{"compound": "V3As2Se3", "space_group": "P-62m, No. 189", "method": "DFT (PBEsol)", "remark": "not the ground state", "unit cell dimension a [Å]": 7.016, "unit-cell parameter c [Å]": 3.194}
{"compound": "TiScN2", "space_group": "P4/mmm, No. 123", "system": "substitutional aluminum on the scandium site, 1 in every 8 substituted", "method": "r2SCAN meta-GGA", "unit cell dimension a [Å]": 3.071, "unit-cell parameter c [Å]": 4.336, "mean dopant-site bond length (CN = 6) [Å]": 2.080, "atomic volume change ΔΩ/Ω_0 [%]": -1.793}
{"compound": "Al8MoTi3", "space_group": "Amm2, No. 38", "method": "r2SCAN meta-GGA", "unit cell dimension a [Å]": 7.888, "lattice constant b [Å]": 3.890, "unit-cell parameter c [Å]": 12.11}
{"compound": "Al2InScN4", "space_group": "I-4, No. 82", "system": "substitutional lead on the indium site, biaxial ε_∥ = -1% on (001), doping level 1/4", "method": "DFT (PBEsol)", "unit cell dimension a [Å]": 4.640, "unit-cell parameter c [Å]": 9.302, "mean dopant-site bond length (CN = 4) [Å]": 2.284, "atomic volume change ΔΩ/Ω_0 [%]": 1.137}
{"compound": "Al4SbAs3", "space_group": "P-43m, No. 215", "system": "substitutional selenium on the antimony site, 1 in every 4 substituted", "method": "r2SCAN meta-GGA", "unit cell dimension a [Å]": 5.769, "mean dopant-site bond length (CN = 4) [Å]": 2.564, "atomic volume change ΔΩ/Ω_0 [%]": -1.810}
{"compound": "InNb4C3", "space_group": "P63/mmc, No. 194", "system": "substitutional zinc on the indium site, dopant: Zn, 16.7%", "method": "DFT (PBEsol)", "unit cell dimension a [Å]": 3.134, "unit-cell parameter c [Å]": 24.67, "mean dopant-site bond length (CN = 12) [Å]": 3.056, "atomic volume change ΔΩ/Ω_0 [%]": -0.659}
{"compound": "Fe6NbGe6", "space_group": "P6/mmm, No. 191", "method": "DFT (PBE)", "unit cell dimension a [Å]": 5.024, "unit-cell parameter c [Å]": 8.088, "D_calc [g/cm³]": 8.113, "average nearest-neighbor distance [Å]": 2.523, "minimum nearest-neighbour distance [Å]": 2.482, "measured": "a = 5.01, c = 8.013 Å (powder, neutron diffraction)"}
{"compound": "SnAg3", "system": "(100) thin film, ca. 7 Å thick", "method": "DFT (PBE)", "unit cell dimension a [Å]": 5.259, "lattice constant b [Å]": 6.058, "average nearest-neighbor distance [Å]": 2.979, "z_max − z_min of the atomic positions [Å]": 5.100}
{"compound": "W2MoSi6", "space_group": "C222", "method": "DFT (PBEsol)", "unit cell dimension a [Å]": 4.576, "lattice constant b [Å]": 7.933, "unit-cell parameter c [Å]": 6.594, "D_calc [g/cm³]": 8.771, "average nearest-neighbor distance [Å]": 2.556, "minimum nearest-neighbour distance [Å]": 2.550}
{"compound": "CuAgS", "space_group": "Cmcm, No. 63", "system": "substitutional cobalt on the copper site, biaxial ε_∥ = +1.5% on (001), doping level 1/8", "method": "DFT (PBE)", "unit cell dimension a [Å]": 4.033, "lattice constant b [Å]": 6.940, "unit-cell parameter c [Å]": 8.381, "mean dopant-site bond length (CN = 3) [Å]": 2.310, "atomic volume change ΔΩ/Ω_0 [%]": 0.322}
{"compound": "FeNi", "space_group": "R-3m, No. 166", "system": "substitutional palladium on the nickel site, 1 in every 16 substituted", "method": "DFT (PBEsol)", "unit cell dimension a [Å]": 2.485, "unit-cell parameter c [Å]": 12.28, "mean dopant-site bond length (CN = 12) [Å]": 2.537, "atomic volume change ΔΩ/Ω_0 [%]": 1.628}
{"compound": "NbIr2BiS8", "space_group": "Pmn21, No. 31", "method": "r²SCAN+D3(BJ)", "unit cell dimension a [Å]": 3.570, "lattice constant b [Å]": 12.05, "unit-cell parameter c [Å]": 11.47, "D_calc [g/cm³]": 6.344, "average nearest-neighbor distance [Å]": 2.415, "average interlayer spacing [Å]": 5.737}
{"compound": "rock-salt ZrN", "space_group": "Fm-3m", "system": "P substituting for N, 25% P", "method": "DFT (PBE)", "unit cell dimension a [Å]": 4.800, "mean dopant-site bond length (CN = 6) [Å]": 2.400, "atomic volume change ΔΩ/Ω_0 [%]": 14.06}
{"compound": "Ti2SrBaO6", "space_group": "I4mm, No. 107", "system": "substitutional vanadium on the titanium site, 1 in every 6 substituted", "method": "DFT (PBEsol)", "unit cell dimension a [Å]": 5.549, "mean dopant-site bond length (CN = 6) [Å]": 1.927, "atomic volume change ΔΩ/Ω_0 [%]": -1.376}
{"compound": "Na2Re2AsP", "space_group": "P4mm", "system": "under +3% of biaxial strain in the (001) plane", "method": "DFT (PBE)", "unit cell dimension a [Å]": 4.085, "unit-cell parameter c [Å]": 7.030}
{"compound": "ilmenite SnZnO3", "system": "substitutional indium on the zinc site, dopant: In, 12.5%", "method": "DFT (PBEsol)", "unit cell dimension a [Å]": 5.355, "unit-cell parameter c [Å]": 14.16, "mean dopant-site bond length (CN = 6) [Å]": 2.191, "atomic volume change ΔΩ/Ω_0 [%]": 2.363}
{"compound": "GaIn2SeS3", "space_group": "P3m1, No. 156", "system": "substitutional cadmium on the indium site (6-fold site), 1 in every 8 substituted", "method": "r²SCAN+D3(BJ)", "unit cell dimension a [Å]": 3.946, "unit-cell parameter c [Å]": 12.69, "mean dopant-site bond length (CN = 6) [Å]": 2.702, "atomic volume change ΔΩ/Ω_0 [%]": -0.853}
{"compound": "NbTa3N4O4", "space_group": "Cm, No. 8", "system": "substitutional carbon on the nitrogen site (next to 1 Nb and 1 Ta), dopant: C, 25%", "method": "r2SCAN meta-GGA", "unit cell dimension a [Å]": 13.40, "lattice constant b [Å]": 3.855, "unit-cell parameter c [Å]": 6.768, "mean dopant-site bond length (CN = 2) [Å]": 2.013, "atomic volume change ΔΩ/Ω_0 [%]": 2.397}
{"compound": "Sn2S2SeTe", "space_group": "P1, No. 1", "system": "substitutional arsenic on the sulfur site (site 4 of 4), 1 in every 8 substituted", "method": "r²SCAN+D3(BJ)", "unit cell dimension a [Å]": 3.836, "lattice constant b [Å]": 6.793, "unit-cell parameter c [Å]": 12.58, "mean dopant-site bond length (CN = 3) [Å]": 2.695, "atomic volume change ΔΩ/Ω_0 [%]": -0.433}
{"compound": "gamma-InSe", "space_group": "R3m, No. 160", "method": "PBE+D3(BJ)", "unit cell dimension a [Å]": 4.021, "unit-cell parameter c [Å]": 24.97, "measured": "a = 4.002, c = 24.961 Å (γ, single crystal)"}
{"compound": "ZrSSe", "space_group": "Imma, No. 74", "method": "r2SCAN meta-GGA", "unit cell dimension a [Å]": 7.462, "lattice constant b [Å]": 7.654, "unit-cell parameter c [Å]": 10.60}
{"compound": "Ga3AlAs4", "space_group": "Amm2", "system": "Si substituting for As (next to 1 Al and 3 Ga), 6.25% Si", "method": "DFT (PBE)", "unit cell dimension a [Å]": 4.070, "lattice constant b [Å]": 8.156, "unit-cell parameter c [Å]": 11.50, "mean dopant-site bond length (CN = 4) [Å]": 2.430, "atomic volume change ΔΩ/Ω_0 [%]": -0.104}
{"compound": "SnGeSi", "space_group": "P3m1, No. 156", "system": "substitutional gallium on the tin site (next to 4 Si), 1 in every 8 substituted", "method": "r2SCAN meta-GGA", "unit cell dimension a [Å]": 4.123, "unit-cell parameter c [Å]": 10.24, "mean dopant-site bond length (CN = 4) [Å]": 2.421, "atomic volume change ΔΩ/Ω_0 [%]": -2.275}
{"compound": "Ti3IrSi4", "space_group": "Pm", "system": "Ga substituting for Si (site 1 of 4), 25% Ga", "method": "r2SCAN meta-GGA", "unit cell dimension a [Å]": 4.931, "lattice constant b [Å]": 3.835, "mean dopant-site bond length (CN = 9) [Å]": 2.608, "atomic volume change ΔΩ/Ω_0 [%]": 2.015}